Simulation summary

Q: What does r²SCAN give for V5CrMn6 in Immm?
A: The formation energy is -0.06 eV/atom.

Task: estimate the rVV10 result for InSbSe4 in P1, No. 1 (remark: doubtful: the cells may differ in a second way, such as a distortion that only some of them made, so their differences needn't come from the stated change).
Answer: energy relative to the P2/m order -12.69 meV/atom

Q: What does GGA-PBEsol give for TaCu2 in Fd-3m, No. 227?
A: The bulk modulus is 196 GPa.

Q: What does TM give for ordered Mg0.5Hg0.5PbAs2 in I-4, No. 82?
A: The volume is 29.2 Å³/atom.

Q: What does GGA-PBEsol give for SrSnSe2 in Cm, No. 8 (remark: doubtful: the gap is so narrow that the bands may be inverted)?
A: The electron effective mass is 0.13 m_e.

Task: estimate the LDA (VWN) result for A15 Mo3Pt in Pm-3n, No. 223 (external pressure of 10 GPa).
Answer: density of states within about 0.2 eV of the Fermi level 0.997 states/eV per atom

Task: estimate the vdW-DF-cx result for BaLa2Ir in R-3m, No. 166 (+0.5% isotropic strain within the (0001) plane).
Answer: volume 37.0 Å³/atom

Q: What does rSCAN give for In3Al2N4Sb in R3m, No. 160 (external pressure of 3 GPa)?
A: The density of states within about 0.2 eV of the Fermi level is 0.122 states/eV per atom.

Task: estimate the rVV10 result for C20H10N4S2 in P-1, No. 2.
Answer: density 1.548 g/cm³, mean distance to the nearest neighbour 1.210 Å, lattice constant a 3.774 Å, lattice constant b 7.033 Å, lattice constant c 15.04 Å and mean distance from the S site to its first shell of neighbours 1.682 Å

Task: estimate the PET-OMat-S (machine-learned potential) result for Ba2ZnAg3Sn4 in P-4m2, No. 115.
Answer: elastic constant C44 8.33 GPa, Poisson's ratio (Hill average) 0.373, longitudinal speed of sound in a polycrystal 3.058 km/s, transverse speed of sound in a polycrystal 1.377 km/s and elastic Debye temperature 153.5 K

Q: What does HSE give for Rh4Ni2In2BC in I4/mmm (remark: doubtful: it includes the strain energy of another functional's geometry)?
A: The formation energy is -0.39 eV/atom.

Task: estimate the GGA-PBEsol result for NiCN2 in P63/mmc.
Answer: density 4.554 g/cm³, mean distance to the nearest neighbour 1.439 Å, lattice constant a 3.016 Å, lattice constant c 9.136 Å and mean distance from the Ni site to its 6 nearest neighbours 2.029 Å
As measured, it has a = 3.153, c = 9.272 Å (293 K, diffraction).

Task: estimate the HSE06+D3(BJ) result for C6Al2Cl10N2S4 in P-1 (remark: doubtful).
Answer: electron effective mass 2.29 m_e

Task: estimate the r²SCAN result for Cu2Ni3Sn2 in C2/m, No. 12 (external pressure of 9 GPa).
Answer: calculated band gap 0.00 eV

Q: What does G0W0+BSE give for C7H4BrNS in P2_1, No. 4?
A: The binding energy of the lowest direct exciton is 0.888 eV, the energy of the lowest bright exciton is 3.686 eV and the refractive index at 589 nm with excitons is 1.889.

Q: What does PET-MAD-S 1.6 (machine-learned potential) give for ZrMoSi2C4 in P3m1, No. 156 (P3m1 ordered phase, 30% dissimilar pairs)?
A: The formation energy is 0.05 eV/atom.

Q: What does MACE-MPA-0 (machine-learned potential) give for ordered Sc0.4In0.4Al0.2N in R-3m, No. 166 (R-3m ordered phase, 25% dissimilar pairs)?
A: The bulk modulus is 190 GPa.

Task: estimate the GGA-PBEsol result for C14 TiCr2 (-0.75% isotropic strain within the (10-10) plane).
Answer: density of states within about 0.4 eV of the Fermi level 0.742 states/eV per atom, energy relative to the unstrained cell 1.572 meV/atom and mean in-plane stress, positive in tension -2.652 GPa

Q: What does HSE give for NiO2 in Fm-3m, No. 225 (remark: doubtful: it includes the strain energy of another functional's geometry)?
A: The formation energy is 0.32 eV/atom.

Q: What does LDA give for a sheet of SnZnSe2 (remark: doubtful)?
A: The ionization potential is 5.68 eV.

Q: What does PET-OMat-S (machine-learned potential) give for Cd3Zn3S2Te4 in P3m1?
A: The elastic constant C44 is 15.82 GPa, the Poisson's ratio (Hill average) is 0.324, the longitudinal speed of sound in a polycrystal is 3.536 km/s, the transverse speed of sound in a polycrystal is 1.803 km/s and the elastic Debye temperature is 194.6 K.

Task: estimate the HSE result for K2Ti4O9 in C2/m, No. 12 (+1.2% axial strain in the [010] direction).
Answer: electron effective mass 2.52 m_e

Task: estimate the HSE result for Pb5CdSe3Te3 in P3m1, No. 156 (-4.5% isotropic strain within the (11-20) plane).
Answer: strain normal to the (11-20) plane 4.967 %

Q: What does G0W0+BSE give for LaGaWO6 in P312, No. 149 (remark: doubtful)?
A: The binding energy of the lowest direct exciton is 0.663 eV, the energy of the lowest bright exciton is 3.906 eV and the refractive index at 589 nm with excitons is 2.218.